With rVV10, we obtain for neutral antisite manganese on the gallium sublattice in cubic GaMn₂W (Fm3̄m, No. 225) (32-atom simulation cell) a D(E) averaged from about 0.4 eV below to about 0.4 eV above EF of 0.841 states/eV per atom, a spin polarisation near the Fermi level of -29.88 %, a total spin moment ms of the cell of 7.885 μ_B and a maximum spin magnetic moment on a single atom of 1.550 μ_B.

With HISS+SOC, we obtain for monoclinic Sn₆Pb₆S₈TeSe₃ (Cm, No. 8) (remark: doubtful: it includes the strain energy of another functional's geometry) an excess enthalpy over a mechanical mixture of P3m1 Pb₃Sn₃S₄Se₂ and P3m1 Pb₃Sn₃S₄Te₂ of 3.032 meV/atom.

Calculations on a two-dimensional structure of monoclinic TaHfTiSe₆ (Cm, No. 8) (1 ML) with TASK yield an electron work function of 4.86 eV.

Calculations on a neutral vacant carbon site in hexagonal SnSc₄C₂Se (P6̄m2, No. 187) (32-atom cell, μi = μi(pure element)) with HSE (remark: doubtful: it includes the strain energy of another functional's geometry) yield an E_f of 2.02 eV.

Calculations on an oxygen substitutional on fluorine (site 2 of 6) in triclinic Rh₂BaF₁₂ (P1̄, No. 2) (1-in-24 replacement) with HISS yield a computed E_gap (HOMO-LUMO) of 3.058 eV, a total spin moment ms of the cell of 9 μ_B and a maximum spin magnetic moment on a single atom of 1.277 μ_B.

Calculations on rhombohedral ZnHg₃MgTe₅ (112̄0) (R3m, No. 160) (film 6.8 angstroms in thickness) with HSE yield a surface energy per unit area of 0.20 J m⁻².

With r²SCAN, we obtain for a silver substitutional on gold (3-fold site) in orthorhombic Au₄Y₃Si₄ (Immm, No. 71) (x_Ag = 25%) a lattice parameter along the a axis of 4.117 Å, a lattice parameter b of 4.217 Å, a c-axis lattice parameter of 25.00 Å, a mean distance between the dopant and its 3 nearest neighbours of 2.419 Å and a relative change in mean atomic volume of 0.377 %.

With r²SCAN, we obtain for monoclinic TaTi₅N₆ (010) (C2/m, No. 12) (film 4.5 angstroms in thickness) a surface energy per unit area of 2.90 J m⁻².

With HSE, we obtain for neutral antisite selenium on the sulfur sublattice (site 1 of 3) in monoclinic Pt₄S₃Se₄Te (Cm, No. 8) (24-atom cell, μi = μi(pure element)) (remark: doubtful: it includes the strain energy of another functional's geometry) an E_f of -0.19 eV.

With TASK, we obtain for a two-dimensional structure of Mo₄TeSe₂S₅ (remark: doubtful) a valence band maximum below the vacuum level of 5.45 eV.

Calculations on tetragonal dicobalt boride (I4/mcm, No. 140) with GGA-PBEsol yield a D(E) averaged from about 0.2 eV below to about 0.2 eV above EF of 1.049 states/eV per atom, a spin polarisation near the Fermi level of -49.29 % and a maximum spin magnetic moment on a single atom of 0.961 μ_B. In the lab, it shows an ordered moment of 0.8 μB (tetragonal CuAl2-type, for Co).

With HSE, we obtain for a neutral vacant lithium site in monoclinic Bi₂RuLiO₆ (P2₁/c, No. 14) (40-atom cell, μi = μi(pure element)) (remark: not the ground state; doubtful: it includes the strain energy of another functional's geometry) an E_f of 4.15 eV.

With r²SCAN+D3(BJ)-ATM, we obtain for tetragonal Ti₂GeO₆ (P4₂/mnm, No. 136) a hole effective mass (harmonic mean over directions) of 1.790 m_0.

With HSE, we obtain for a mercury substitutional on cadmium (site 1 of 3) in trigonal Zn₃Cd₃Se₂Te₄ (P3m1, No. 156) (1-in-12 replacement) a ΔE_sub of 0.72 eV.

Calculations on a titanium substitutional on scandium in triclinic InScF₄ (P1̄, No. 2) (1-in-6 replacement) with GGA-PBEsol (remark: doubtful: it relaxed to a cell whose proportions differ from the given one's by over 8%) yield a ΔE_sub of 2.60 eV.

Calculations on neutral antisite niobium on the titanium sublattice (site 2 of 3) in monoclinic Ti₅NbC₆ (P2/m, No. 10) (24-atom cell, μi = μi(pure element)) with LDA (remark: doubtful: it includes the strain energy of another functional's geometry) yield an E_f of 0.32 eV.

With RPA@r²SCAN, we obtain for tetragonal Sn₂WTa₅ (P4̄m2, No. 115) an E_f of -0.08 eV per atom.

Calculations on rhombohedral Zr₂Mg₃ (R3̄m, No. 166) with GGA-PBEsol yield an E_f of 0.03 eV per atom.

Calculations on orthorhombic Ag₃Pd (Pmmn, No. 59) with r²SCAN+SOC yield a cell volume per atom of 16.6 Å³/atom.

With GGA-PBEsol, we obtain for a neutral oxygen interstitial defect in orthorhombic Co₂TaB₄ (Immm, No. 71) (35-atom cell, μi = μi(pure element)) an E_f of 3.17 eV.

Calculations on the (110) surface of Pt3Ag5 (P4/mmm) (9.9 Å film) with r²SCAN yield an electron work function of 4.71 eV.

With HSE, we obtain for an oxygen substitutional on nitrogen (next to 2 Ga and 2 In) in orthorhombic Ga₄InN₅ (Imm2, No. 44) (1-in-15 replacement) (remark: doubtful: it includes the strain energy of another functional's geometry) a ΔE_sub of -1.26 eV.

Calculations on a neutral vacant cesium site in beta-BiCsS₂ (P2₁/c, No. 14) (32-atom cell, μi = μi(pure element)) with r²SCAN+D4 yield an E_f of 3.99 eV.

Calculations on a cadmium substitutional on silver in tetragonal Al₂AgSc₂ (P4/mbm, No. 127) (1-in-6 replacement) with r²SCAN yield a lattice parameter along the a axis of 6.747 Å, a c-axis lattice parameter of 4.335 Å, a mean distance between the dopant and its 4 nearest neighbours of 2.687 Å and a relative change in mean atomic volume of 0.624 %.